At the DFT-r2SCAN level, PbCoRhTi (F-43m, No. 216) (remark: not the ground state) shows a magnetic moment of 0.50 μ_B/atom.
At the SOGGA level, Co2Lu2LaB2O3 (I4/mmm, No. 139) shows a formation energy of -1.82 eV per atom.
At the LAK level, Tl3AsS3 (R3m) (+1.6% biaxial strain in the (0001) plane) shows a strain energy per atom of 1.022 meV/atom and a mean in-plane normal stress in the tension-positive convention of 0.354 GPa.
According to rev-vdW-DF2, ScGe2BiTe5 (P3m1, No. 156) has a formation energy of -0.43 eV per atom.
According to MACE-MPA-0 (machine-learned potential), NiCo4RhRu2 (P4/mmm, No. 123) has a bulk modulus K of 226 GPa.
According to PET-OMat-S (machine-learned potential), Sr2Cu2Al (R-3m) (remark: without LO-TO splitting) has a highest-frequency Γ mode without LO–TO splitting of 318 cm⁻¹.
According to MACE-MPA-0 (machine-learned potential), Ta2BiNaO6 (Fm-3m, No. 225) (remark: without LO-TO splitting) has a highest-frequency Γ mode without LO–TO splitting of 794 cm⁻¹.
At the SCAN level, dimorphite (As4S3) (under biaxial strain of +1% in the (001) plane) shows an electron effective mass of 1.10 m₀.
According to DFT-PBEsol, Bi2La (Cmcm, No. 63) has an a-axis length of 4.654 Å, a unit cell dimension b of 17.14 Å, a lattice constant c of 4.631 Å, a theoretical density of 10.01 g/cm³, a mean distance to the closest neighbouring atom of 3.313 Å and a shortest distance between bismuth and a neighbouring atom of 3.283 Å.
At the rVV10+SOC level, alpha-O (C2/m) (-3% biaxial strain in the (100) plane) shows a magnetic moment of 1.00 μ_B/atom.
At the rVV10 level, C18H10Cl2 (P-1, No. 2) (pressurized to 1 GPa) (remark: doubtful: the cell isn't fully relaxed) shows a V/N of 9.7 Å^3/atom. In the lab, C18H10Cl2 (P-1) at ambient pressure shows a volume of 10.80 Å³/atom (293 K, diffraction).
At the DFT-PBEsol level, KAsN2 (Fd-3m, No. 227) (remark: doubtful) shows a hole effective mass mh* harmonically averaged over directions of 1.045 m₀.
According to PBEsol+SOC, TaFe4Cd (F-43m) has a density of states N(E) averaged over approximately EF ± 0.2 eV of 0.713 states/eV per atom, a maximum spin magnetic moment on a single atom of 1.810 Bohr magnetons and a max. abs. orbital moment on a single atom of 0.061 Bohr magnetons.
At the rVV10 level, C9H11ClN2O (P-1, No. 2) (pressurized to 2 GPa) (remark: doubtful) shows a hole effective mass mh* harmonically averaged over directions of 1.637 m₀.
According to SCAN, TaNbCo3Al3 (P4mm) (remark: doubtful: it includes the strain energy of another functional's geometry) has a formation energy of -0.20 eV per atom.
At the B3LYP level, AgSbSe (Pnma, No. 62) (remark: doubtful: the run may have ended in a false, metastable or unconverged electronic or spin state) shows a theoretical direct gap Eg,dir of 0.261 eV.